Calculated properties

HSE06@PBE run on GeMg4N8SiSn2 (space group P1) finished: calculated smallest direct gap = 3.055 eV
PBEsol+D3 run on thortveitite-type As2Cd2O7 finished: calculated smallest direct gap = 1.898 eV
GLLB-SC run on 8H-SiC (space group P63mc) finished: calculated smallest direct gap = 4.111 eV; vs observed: SiC (cubic, F-43m): smallest direct gap = 6.0 eV (300 K)
DFT (PBEsol) run on Mg2O3Zn (space group I4/mmm), (001) plane strained biaxially by +1.5% finished: calculated smallest direct gap = 3.203 eV
HSE06 hybrid DFT run on AlN3Sc2 (space group P-3m1), uniaxial strain ∥ [1-100]: +2% finished: calculated smallest direct gap = 3.074 eV
r2SCAN+rVV10 run on O6PbSrTi2 (space group P4/mmm), keeping the BaSrTi2O6 lattice finished: calculated smallest direct gap = 2.272 eV
GW (G₀W₀@PBE) run on BiLi3 (space group P63/mmc), uniaxial strain ∥ [0001]: -0.8% finished: calculated smallest direct gap = 1.446 eV
GLLB-SC run on Ge2N4Si (space group Imma), (001) plane strained biaxially by -3% finished: calculated smallest direct gap = 4.077 eV
DFT (PBEsol) run on Al2As3Ga (space group P3m1), uniaxial strain ∥ [1-100]: +0.8% finished: calculated smallest direct gap = 0.994 eV
GW (G₀W₀@PBE) run on MgS2Zn (space group P-4m2) finished: calculated smallest direct gap = 4.019 eV
r2SCAN meta-GGA run on HfO4Ti (space group Cm), (010) plane strained biaxially by +2% finished: calculated smallest direct gap = 3.636 eV
GW (G₀W₀@PBE) run on Ba2O6SnTi (space group Fm-3m), under an applied pressure of 8 GPa finished: calculated smallest direct gap = 5.110 eV
HSE06 hybrid DFT run on Al2InO6Sc (space group P-3m1), uniaxial strain ∥ [11-20]: +2% finished: calculated smallest direct gap = 4.739 eV
GW (G₀W₀@PBE) run on GeHfO4 (space group P-4m2) finished: calculated smallest direct gap = 2.198 eV
WC run on CdTe2Zn (space group R3m) finished: calculated smallest direct gap = 0.845 eV
HSEsol run on Ge2SSeSn2Te2 (space group Pm), (001)-plane biaxial strain: +3%, cell clamped out of plane finished: calculated smallest direct gap = 1.099 eV
DFT (PBE) run on Al5NP4 (space group Imm2), +1.6% strain along [010], no Poisson relaxation finished: calculated smallest direct gap = 0.585 eV
DFT (PBEsol) run on GeO8SiTi2 (space group Imm2) finished: calculated smallest direct gap = 1.436 eV
DFT-LDA run on O6TeW (space group R-3) finished: calculated smallest direct gap = 2.398 eV
DFT (PBEsol) run on monoclinic CsHO4S, uniaxial strain ∥ [100]: -0.8% finished: calculated smallest direct gap = 5.682 eV
PBEsol+D3(BJ) run on Cd2MgO4Zn (space group Cmc21), (010) plane strained biaxially by -1.2% finished: calculated smallest direct gap = 0.578 eV
HSE06@PBE run on SSeW (space group Cm) finished: calculated smallest direct gap = 1.902 eV; vs observed: SSeW (alloy, P63/mmc): optical gap = 1.77 eV (1 layer, micro-photoluminescence peak)
DFT-LDA run on ScAlN2 (space group P3m1) finished: calculated smallest direct gap = 2.712 eV
PBE0 run on GaS (space group P-6m2), (0001) plane strained biaxially by -1.5% finished: calculated smallest direct gap = 3.594 eV; vs observed: unstrained GaS (hexagonal, P63/mmc): smallest direct gap = 3.05 eV
DFT (PBEsol) run on MoO9W2 (space group P-3m1) finished: calculated smallest direct gap = 0.507 eV
GLLB-SC run on C2SiZr (space group Cm), uniaxial strain ∥ [001]: -2% finished: calculated smallest direct gap = 0.617 eV
AM05 run on BaGeK2O4 (space group I-4), under an applied pressure of 12 GPa finished: calculated smallest direct gap = 3.818 eV
HSE03 run on LuO8ScTa2 (space group P2) finished: calculated smallest direct gap = 5.494 eV
HSE06@PBE run on α-AlF3, applied [1-100]–[11-20] shear of +2.25% finished: calculated smallest direct gap = 10.22 eV; vs observed: unstrained AlF3 (R-3c): band gap = 11.0 eV (approximate value)
HSE06@PBE run on RbLaAu4O8 (space group I-4) finished: calculated smallest direct gap = 3.258 eV
HSE06@PBE run on MgO3Pb (space group R-3), under an applied pressure of 5 GPa finished: calculated smallest direct gap = 2.782 eV
r2SCAN meta-GGA run on Hf2O8SnZr (space group P1), uniaxial strain ∥ [001]: +2.4% finished: calculated smallest direct gap = 4.372 eV